Computed values

| crystal | space group | system | theory | remark | result | experimental value |
|---|---|---|---|---|---|---|
| Al2Ga2PSb3 | No. 1 | ordered P1 structure with 42% unlike-atom pairs | HSE06 | - | crystal density 4.587 g/cm³; mean nearest-neighbour distance 2.512 angstrom; lattice parameter a 7.307 angstrom; length of lattice vector b 7.315 angstrom; cell length c 8.463 angstrom | - |
| WMn3O6 | No. 148 | under uniaxial strain of -1% in the [11-20] direction | PET-OMat-S (machine-learned potential) | not the ground state | volume per atom 12.5 Å³/atom | unstrained WMn3O6 (R-3): volume 11.96 Å³/atom (diffraction) |
| HfSe2 | No. 29 | - | PBEsol | - | calculated minimum direct band gap 1.016 eV | HfSe2 (1T, P-3m1): smallest direct gap 2.02 eV (reflectivity) |
| TaLuS4 | No. 10 | - | BEEF-vdW | - | volume per atom 24.4 Å³/atom | - |
| Ni3Mo7 | No. 12 | at the lattice parameters of Fe7Ni3 | PBEsol | - | mean nearest-neighbour distance 2.426 angstrom; ⟨d⟩ from the Mo site to its 12 NNs 2.487 angstrom | - |
| Ta2Mn2CSi2 | No. 139 | - | r2SCAN | doubtful | volume per atom 12.8 Å³/atom | - |
| InAu | No. 62 | under uniaxial strain of +1.2% in the [100] direction | PBEsol | - | volume per atom 20.8 Å³/atom | - |
| In2Ga2AlSb5 | C2221 | +0.5% biaxial strain in the (001) plane | r2SCAN | - | longest Al–X distance (X = first-shell neighbor) 2.684 angstrom | - |
| SnAg2Cl6 | No. 148 | (0001) plane strained biaxially by -2% | mTASK | doubtful | orientationally averaged effective hole mass (harmonic average) 2.622 m_0 | - |
| C6H6Al2F2O4 | P-1 | - | r2SCAN+D4 | - | volume per atom 10.3 Å³/atom | - |
| AgK2Cs3Sb2 | No. 166 | - | r2SCAN | - | calculated bandgap 1.50 eV | - |
| Fe3CeB2 | No. 191 | - | PET-OMat-S (machine-learned potential) | without LO-TO splitting | maximum zone-center phonon frequency (no LO-TO splitting) 612 cm^-1 | - |
| Zn6SSeTe4 | No. 156 | - | r2SCAN | - | volume per atom 26.1 Å³/atom | - |
| ordered GeSe0.5Te0.5 | No. 123 | - | HSE06 | doubtful: the k-points may have missed a band edge, or a crossing of bands | calculated minimum direct band gap 0.152 eV | - |
| Pt3AuSb8 | R-3 | - | PBEsol | - | density of states within about 0.4 eV of the Fermi energy 0.307 states/eV per atom | - |
| Al5N3PAs | No. 21 | - | r2SCAN | - | volume per atom 14.0 Å³/atom | - |
| Sn8Ge3Pb5 | No. 6 | - | PET-OMAD-S (machine-learned potential) | without LO-TO splitting | maximum zone-center phonon frequency (no LO-TO splitting) 198 cm^-1 | - |
| LiClF6 | No. 148 | - | LDA | doubtful: it relaxed to a cell whose proportions differ from the given one's by over 8% | average electron effective mass 3.62 m_0 | - |
| Mn3Si | No. 223 | at the lattice parameters of Mo3Si | r2SCAN+SOC | - | net spin moment 2.75 μ_B/atom | - |
| P4S9 | No. 14 | under uniaxial strain of +1% in the [100] direction | r2SCAN+D3(BJ) | - | lattice parameter a 8.616 angstrom; length of lattice vector b 12.55 angstrom; cell length c 13.12 angstrom; crystal density 2.108 g/cm³; mean nearest-neighbour distance 2.015 angstrom; smallest first-neighbour distance of sulfur 1.911 angstrom | P4S9 (P21/c): b = 12.637, c = 13.166 Å (X-ray diffraction, on the paper's own axes); unstrained P4S9 (phase not stated): density 2.08 g/cm³ |
| Ag2PdMg4 | No. 166 | - | r2SCAN+SOC | doubtful: it includes the strain energy of another functional's geometry | E_form -0.30 eV/atom | - |
| Pt2PdRh21 | No. 71 | - | SevenNet-l3i5 (machine-learned potential) | - | volume per atom 14.4 Å³/atom | - |
| NiPt2Co2Fe5 | No. 99 | (100) plane strained biaxially by -2.4% | SevenNet-l3i5 (machine-learned potential) | - | volume per atom 12.1 Å³/atom | - |
| YAuPb | P63/mmc | on the lattice of YCuPb | r2SCAN+rVV10 | - | density of states within about 0.2 eV of the Fermi energy 0.443 states/eV per atom | - |